TaGaBaO$_5$ (space group C2/c), phosphorus substitutional on oxygen (PO) (site 1 of 3), 1 in 20; HSE; calculated widest DOS gap near the Fermi level E$_F$ 2.131 eV; calculated occupied-unoccupied gap 2.131 eV; net magnetic moment of the simulation cell (spin only) 1 μ_B; maximum local spin moment 0.528 μ_B
GaIn$_2$Sc$_2$N$_5$ (space group Immm), titanium substitutional on scandium (TiSc), 1 in 6; SCAN0 (remark: doubtful); calculated widest DOS gap near the Fermi level E$_F$ 1.667 eV
MnZnY$_2$O$_6$ (space group C2/m); DD-PBE0; calculated widest DOS gap near the Fermi level E$_F$ 3.603 eV; calculated occupied-unoccupied gap 3.603 eV; maximum local spin moment 2.655 μ_B
Na2ScCrO4 (space group P2/m), Sn substituting for Cr, 1 in 4; r2SCAN0; calculated widest DOS gap near the Fermi level E$_F$ 3.349 eV; calculated occupied-unoccupied gap 1.753 eV; net magnetic moment of the simulation cell (spin only) 8 μ_B; maximum local spin moment 2.663 μ_B
AlN (space group R3m), phosphorus substitutional on nitrogen (PN) (site 2 of 5), 1 in 35; r2SCAN-L; calculated widest DOS gap near the Fermi level E$_F$ 3.563 eV; calculated occupied-unoccupied gap 3.563 eV; vs experiment: undoped AlN (wurtzite, P63mc): band gap 6.2 eV (298 K)
ZnCu$_2$SiS$_2$Se$_2$ (space group C2), chlorine substitutional on sulfur (ClS), 6.25% Cl; GGA-PBEsol (remark: doubtful: the cells may differ in a second way, such as a distortion that only some of them made, so their differences needn't come from the stated change); calculated widest DOS gap near the Fermi level E$_F$ 0.752 eV
Zn$_4$Cd$_2$MgS$_7$ (space group Cm); r²SCAN; calculated widest DOS gap near the Fermi level E$_F$ 2.341 eV; calculated occupied-unoccupied gap 2.341 eV
Tl$_2$O (space group R$\bar{3}$m), mercury substitutional on thallium (HgTl) (site 2 of 2), 1 in 16; LDA; calculated widest DOS gap near the Fermi level E$_F$ 0.218 eV; calculated occupied-unoccupied gap 0.000 eV
Al$_2$InSc$_4$N$_7$ (space group R$\bar{3}$m); r2SCAN0; calculated widest DOS gap near the Fermi level E$_F$ 2.816 eV; calculated occupied-unoccupied gap 2.816 eV
In2Ga3P4As (space group Cm), neutral P vacancy (next to 2 Ga and 2 In), 30-atom cell; r²SCAN; calculated widest DOS gap near the Fermi level E$_F$ 0.702 eV; calculated occupied-unoccupied gap 0.000 eV
LiNa$_4$I$_5$ (space group Immm); HSE; calculated widest DOS gap near the Fermi level E$_F$ 4.725 eV; calculated occupied-unoccupied gap 4.725 eV
tetradymite Bi$_2$Te$_2$S; LDA; calculated widest DOS gap near the Fermi level E$_F$ 0.230 eV; calculated occupied-unoccupied gap 0.230 eV; vs experiment: band gap 0.22 eV (polycrystal, from the Seebeck coefficient against temperature)